Simulation summary

When ScCuSn (Pnma, orthorhombic) is calculated with PBEsol, the cell volume per atom is 18.5 A^3/atom.

When AcAsO$_4$ (P2$_1$/c, monoclinic) is calculated with r²SCAN, the cell volume per atom is 14.9 A^3/atom.

When Ta$_2$CSe$_2$ (P$\bar{3}$m1, trigonal) is calculated with r2SCAN+rVV10, the cell volume per atom is 17.3 A^3/atom.

When LiLaGe (Pnma, orthorhombic) is calculated with r²SCAN, the cell volume per atom is 23.2 A^3/atom.

We ran r2SCAN+rVV10 on Pb$_3$Br$_2$F$_4$ (P$\bar{3}$m1, trigonal) and found that its cell volume per atom is 22.8 A^3/atom.

When CdSc$_2$S$_4$ (Fd$\bar{3}$m, cubic) is calculated with r²SCAN, the cell volume per atom is 22.3 A^3/atom.

We ran r2SCAN+rVV10 on SnF$_4$ (I4$_1$/amd, tetragonal) and found that its cell volume per atom is 11.6 A^3/atom. Experiment gives SnF4 (I4/mmm) a volume of 13.01 Å³/atom (diffraction).

We ran r²SCAN on CsRbNiF6 (F-43m) and found that its cell volume per atom is 18.2 A^3/atom.

When LaCuC (P4$_2$/mmc, tetragonal) is calculated with r²SCAN, the cell volume per atom is 18.1 A^3/atom.

We ran r2SCAN+rVV10 on Cs$_4$AuH$_3$ (Im$\bar{3}$m, cubic) and found that its cell volume per atom is 30.9 A^3/atom.

We ran HSE06+D3 on CsNaMg(CO$_3$)$_2$ (R$\bar{3}$, rhombohedral) and found that its cell volume per atom is 12.9 A^3/atom.

When Cs2SnO3 (Cmcm) is calculated with r²SCAN, the cell volume per atom is 21.4 A^3/atom.

When Tl2InGaF6 (Fm-3m) is calculated with r2SCAN+rVV10, the cell volume per atom is 17.2 A^3/atom.

We ran PBE on B2 CoAl (Pm-3m) and found that its cell volume per atom is 11.6 A^3/atom.

When AcPtIn (P$\bar{6}$2m, hexagonal) is calculated with r²SCAN, the cell volume per atom is 25.8 A^3/atom.

When SrMgH$_4$ (Cmc2$_1$, orthorhombic) is calculated with rev-vdW-DF2, the cell volume per atom is 12.3 A^3/atom.